Computed values

Task: estimate the HSE result for Pt₃Co [C2/m] (biaxially strained by +3.6% in the (001) plane).
Answer: volume 15.2 Å³/atom
Experimentally, unstrained Pt3Co (Pm-3m) has a volume of 14.06 Å³/atom (diffraction).

Q: What does LDA give for CuPd2 [I4/mmm]?
A: The volume is 13.1 Å³/atom.

Q: What does PET-OMat-S (machine-learned potential) give for Co₂V₂SiGe [P4̄m2]?
A: The volume is 13.6 Å³/atom.

Task: estimate the r²SCAN result for InCuNiZr [F4̄3m].
Answer: volume 15.8 Å³/atom

Q: What does r²SCAN give for Cs3RbAuI2Cl [Pm]?
A: The volume is 50.0 Å³/atom.

Task: estimate the r²SCAN result for Zn₄SSeTe₂ [Cm] (uniaxial strain ε = +1.5% along [010]).
Answer: volume 24.9 Å³/atom

Q: What does r²SCAN give for Hg4SiGe3Te4 [P3m1] (-0.75% biaxial strain in the (0001) plane)?
A: The volume is 28.2 Å³/atom.

Q: What does HSE give for Pb5S3Se2 [R-3m]?
A: The volume is 27.7 Å³/atom.